Calculated properties

Within DFT (PBE), Cd$_3$Ti (space group Fm-3m) (under an applied pressure of 8 GPa) is found to have an average volume per atom of 18.3 A^3/atom.
AgAl$_2$Co$_2$Ni (space group P-4m2) (at the lattice parameters of NiCo$_2$CuAl$_2$) was studied in DFT (PBEsol), where its density of states within about 0.4 eV of the Fermi energy equals 1.129 states/eV per atom, its spin polarization near the Fermi level equals -62.06 % and its largest local spin magnetic moment μ$_{spin}$ equals 1.582 μB.
Within MACE-MPA-0 (machine-learned potential), ordered Hf$_{0.5}$Zr$_{0.25}$Ti$_{0.25}$N (space group P2/m) (biaxial ε$_∥$ = -2%, (100) plane) is found to have a strain energy of 13.14 meV atom⁻¹ and an average of the two in-plane principal stresses (tension taken as positive) of -9.393 GPa.
ordered Ga$_{0.5}$Al$_{0.25}$In$_{0.25}$As$_{0.75}$Sb$_{0.25}$ (space group Pmm2) was studied in DFT (PBEsol), where its length of lattice vector a equals 4.142 angstrom, its cell parameter along the b axis equals 8.347 angstrom, its unit cell dimension c equals 5.878 angstrom, its theoretical density equals 5.129 g cm⁻³, its average nearest-neighbor distance equals 2.508 angstrom and its d$_{min}$(Al–first shell) equals 2.470 angstrom.
Within DFT (PBEsol), I$_3$NaPb (space group Pm-3m) is found to have a formation enthalpy of -0.85 eV per atom.
Within DFT (PBE), α-PbO2-type tin dioxide (space group Pbcn) is found to have a bulk modulus of 168 GPa. Experiment gives it a bulk modulus of 199 GPa (powder, X-ray diffraction in a diamond anvil cell).
Within DFT-LDA, PtNiSi (space group F-43m) (remark: without LO-TO splitting) is found to have a highest Γ-point phonon frequency of 285 cm-1.
ordered Ta$_{0.5}$Nb$_{0.5}$WS$_4$ (space group Pmm2) (biaxial ε$_∥$ = +1.5%, (010) plane) was studied in PBE+D3(BJ), where its average volume per atom equals 18.6 A^3/atom.
Ge$_2$MnNi$_2$ (space group Cmcm) was studied in DFT (PBE), where its magnetic moment per atom equals 0.75 Bohr magnetons per atom.
A free-standing 2D crystal of ordered In$_{0.5}$Ga$_{0.5}$Te was studied in PBEsol+D3 (remark: doubtful), where its electron affinity χ equals 3.91 eV.
TiSiO$_4$ (titanium orthosilicate) (space group P2) was studied in DFT (PBE), where its theoretical density equals 2.322 g cm⁻³, its average nearest-neighbor distance equals 1.683 angstrom, its length of lattice vector a equals 5.920 angstrom, its cell parameter along the b axis equals 5.413 angstrom, its unit cell dimension c equals 9.370 angstrom and its conventional unit cell angle β equals 90.06 °.
O$_8$TiV$_3$ (space group Pmmm) was studied in r2SCAN meta-GGA, where its density of states within about 0.4 eV of the Fermi energy equals 0.420 states/eV per atom, its spin polarization near the Fermi level equals 99.41 % and its largest local spin magnetic moment μ$_{spin}$ equals 1.140 μB.
ordered Sn$_{0.25}$Si$_{0.75}$ (space group P-4m2) (uniaxial [110] strain of +2.25%) was studied in DFT (PBE), where its computed minimum direct band gap equals 0.376 eV.
double perovskite Ca$_2$O$_6$SiTi (biaxial ε$_∥$ = +4.5%, (001) plane) was studied in PET-OMat-S (machine-learned potential), where its average volume per atom equals 11.1 A^3/atom. Experimentally, unstrained Ca2O6SiTi (Fm-3m) has a volume of 10.17 Å³/atom (diffraction).
Within PBE+D4, ordered K$_{0.5}$Li$_{0.5}$Te (space group P6$_3$/mmc) (under an applied pressure of 1.5 GPa) (remark: without LO-TO splitting) is found to have a highest Γ-point phonon frequency of 199 cm-1.
rhombohedral LaGaO3 (space group R-3c) (on the lattice of GdGaO3) was studied in PBE+U, where its computed minimum direct band gap equals 3.919 eV. In the lab, unstrained LaGaO3 (orthorhombic perovskite, Pnma) shows a band gap of 4.4 eV.
AuNiSn$_8$ (space group C222) (biaxial ε$_∥$ = -2%, (001) plane) was studied in SevenNet-l3i5 (machine-learned potential), where its strain energy equals 3.609 meV atom⁻¹ and its average of the two in-plane principal stresses (tension taken as positive) equals -1.204 GPa.
PdRuSi$_2$ (space group P2$_1$) was studied in optB86b-vdW, where its computed band gap E$_g$ equals 0.00 eV.
Within MACE-MPA-0+D3(BJ) (machine-learned potential), HfSiO$_4$ (hafnium silicate) (space group F-43m) is found to have an average volume per atom of 23.3 A^3/atom. In experiments on HfSiO4 (I41/amd), the volume is 10.73 Å³/atom (diffraction).
Within PET-OMAD-S+D3(BJ) (machine-learned potential), wurtzite indium phosphide (space group P6$_3$mc) is found to have a bulk modulus of 70 GPa. As measured, InP (zincblende, F-43m) has a bulk modulus of 71.1 GPa (ultrasonic).
Within DFT (PBE), NbO$_6$Sr$_2$Zr (space group P4/mmm) is found to have a length of lattice vector a of 5.823 angstrom, a unit cell dimension c of 4.118 angstrom, a theoretical density of 5.415 g cm⁻³ and an average nearest-neighbor distance of 2.210 angstrom.
Co (cobalt) (space group Fm-3m) (ferromagnetic order) was studied in WC, where its density of states within about 0.4 eV of the Fermi energy equals 1.073 states/eV per atom, its spin polarization near the Fermi level equals -66.98 % and its largest local spin magnetic moment μ$_{spin}$ equals 1.704 μB. In the lab, Co (cubic close-packed (fcc), nanocrystalline, Fm-3m) shows an ordered moment of 1.8 μB (film, 21.6 nm, for Co, 300 K, SQUID magnetometry).
MnI2 (space group C2/m) was studied in DFT-LDA, where its average volume per atom equals 30.9 A^3/atom.
Bi$_2$Cl$_2$OS (space group P-4m2) was studied in DFT (PBEsol) (remark: without LO-TO splitting), where its highest Γ-point phonon frequency equals 362 cm-1.
Within DFT (PBE), bcc titanium (under an applied pressure of 2 GPa) is found to have a length of lattice vector a of 3.229 angstrom, a theoretical density of 4.722 g cm⁻³ and an average nearest-neighbor distance of 2.796 angstrom. In the lab, Ti (beta, bcc (W type), Im-3m) at ambient pressure shows a = 3.307 Å (above 900 C). In the lab, Ti (β, bcc, Im-3m) at ambient pressure shows a density of 4.32 g/cm³ (high-temperature phase, actual measurement temperature unclear).
Within DFT (PBEsol), InO$_7$ScSi$_2$ (space group C2) (remark: doubtful: it includes the strain energy of another functional's geometry) is found to have a formation enthalpy of -2.76 eV per atom.
Within EAM (force field), CoFe$_3$ (space group R-3m) is found to have an average volume per atom of 11.6 A^3/atom.
BaNaP$_6$ (space group Cm) was studied in r2SCAN+D3(BJ), where its density of states within about 0.2 eV of the Fermi energy equals 0.181 states/eV per atom.
Within PBE+U, Fe$_2$Nb$_2$O$_7$ (space group Ima2) is found to have an average volume per atom of 13.9 A^3/atom.
Within r2SCAN meta-GGA, CrCuGeO$_4$ (space group P6$_2$22) is found to have a magnetic moment per atom of 0.43 Bohr magnetons per atom.
Within PET-MAD-S 1.6 (machine-learned potential), Ga$_2$S$_2$Te (space group I4/mmm) is found to have a lowest zone-centre optic mode frequency (negative when imaginary) of 46.22 cm-1.
orthorhombic NiSiTi (space group Pnma) (under an applied pressure of 6 GPa) was studied in DFT (PBEsol), where its average volume per atom equals 12.4 A^3/atom. Experiment gives NiSiTi (Pnma) at ambient pressure a volume of 13.19 Å³/atom (diffraction).